Calculations on Cu2GaInS4 [No. 82] (-1.5% biaxial strain in the (001) plane, other dimensions held) with DFT (PBE) yield an average electron effective mass of 0.09 m₀.
With MACE-MPA-0 (machine-learned potential), we obtain for SrCu4As2 [R-3m] a volume per atom of 17.3 Å³/atom. Measurements on SrCu4As2 (R-3m) find a volume of 17.08 Å³/atom (diffraction).
Calculations on rutile O2Ti [No. 136] (+1.2% biaxial strain in the (001) plane) with Buckingham (force field) yield a volume per atom of 10.3 Å³/atom. As measured, unstrained O2Ti (P42/mnm) has a volume of 10.40 Å³/atom (diffraction).
Calculations on GaAl2AsSb2 [Pm] with PET-OMat-S (machine-learned potential) yield a volume per atom of 27.9 Å³/atom.
With SCAN, we obtain for KBaZrNbO6 [F-43m] (+0.8% biaxial strain in the (001) plane) a calculated minimum direct energy gap of 2.803 eV.
With r2SCAN meta-GGA, we obtain for O6Sr2TiZr [No. 87] (-2.25% uniaxial strain along [110], other dimensions held) a strain energy Es of 7.000 meV/atom and an axial stress under uniaxial loading (tensile positive) of -7.491 GPa.
Calculations on Ga5GeSn2 [No. 156] with MS2 (remark: doubtful: it includes the strain energy of another functional's geometry) yield an E_form of 0.13 eV atom⁻¹.
With r2SCAN meta-GGA, we obtain for Hf3N6TaTi2 [No. 12] (-4.5% biaxial strain in the (001) plane, other dimensions held) a mean nearest-neighbour (NN) spacing of 2.107 Å, a shortest Hf nearest-neighbour distance of 2.112 Å and a distance from hafnium to the furthest atom in its first coordination sphere of 2.194 Å.
With LAK, we obtain for MnFe2PdNi8 [P4mm] a magnetization M of 1.37 Bohr magnetons per atom.
Calculations on CuGa2Sn [No. 25] with r2SCAN meta-GGA yield an electronic density of states near the Fermi level (within about 0.2 eV) of 0.289 states/eV per atom.
Calculations on NbO8TaY2 [No. 5] with PW91 yield a calculated bandgap energy of 3.65 eV.
With DFT (PBE), we obtain for Co4LuY [No. 216] (+2% uniaxial strain along [110]) an electronic density of states near the Fermi level (within about 0.2 eV) of 1.109 states/eV per atom, a degree of spin polarisation around EF of -67.19 %, a maximum local spin moment of 1.164 Bohr magnetons, a strain energy Es of 1.603 meV/atom and an axial stress under uniaxial loading (tensile positive) of 1.711 GPa.
Calculations on AlB2PSb2 [No. 156] with MACE-MPA-0 (machine-learned potential) yield a volume per atom of 18.6 Å³/atom.
Calculations on Bi2MnAlO6 [P4/mmm] with DFT (PBE) (remark: doubtful) yield an electronic density of states at the Fermi level N(EF) of 0.221 states/eV per atom and a maximum local spin moment of 2.751 Bohr magnetons.
Calculations on Fe2MnNi3 [No. 123] (+1% biaxial strain in the (001) plane, other dimensions held) with DFT (PBEsol) yield a mean nearest-neighbour (NN) spacing of 2.477 Å, a shortest Fe nearest-neighbour distance of 2.477 Å and a distance from iron to the furthest atom in its first coordination sphere of 2.519 Å.
Calculations on AlAs2B3N2 [No. 156] (on the lattice of B3AlN2P2) with rSCAN yield an electronic density of states near the Fermi level (within about 0.2 eV) of 0.015 states/eV per atom.
With LAK, we obtain for Si [No. 194] a volume per atom of 13.4 Å³/atom. Experimentally, Si (Fd-3m) has a volume of 20.02 Å³/atom (300 K, diffraction).
With DFT (PBEsol), we obtain for N5Sc4Y [No. 166] (-4.5% biaxial strain in the (0001) plane) an εzz (z normal to the (0001) plane) of 2.181 %.
With DFT (PBEsol), we obtain for Cd2SeSnTe2 [No. 164] an electronic density of states near the Fermi level (within about 0.2 eV) of 0.172 states/eV per atom.
With DFT (PBEsol), we obtain for Fe7Ni [P-6m2] (-1% uniaxial strain along [0001]) a magnetization M of 0.19 Bohr magnetons per atom.
With PBE+D3(BJ), we obtain for GeSe4Sn [No. 5] a total energy with respect to the C2/m-ordered phase of 0.874 meV/atom.
Calculations on Na5LiS6 [Amm2] with r2SCAN meta-GGA (remark: without LO-TO splitting) yield a top zone-centre optical mode of 473 cm-1.
With DFT (PBEsol), we obtain for Ca2TiVO6 [P4/mmm] (remark: doubtful) an electronic density of states near the Fermi level (within about 0.2 eV) of 0.286 states/eV per atom.
With DFT (PBE), we obtain for Br2ClGe3I6Rb3 [No. 8] a calculated bandgap energy of 0.38 eV.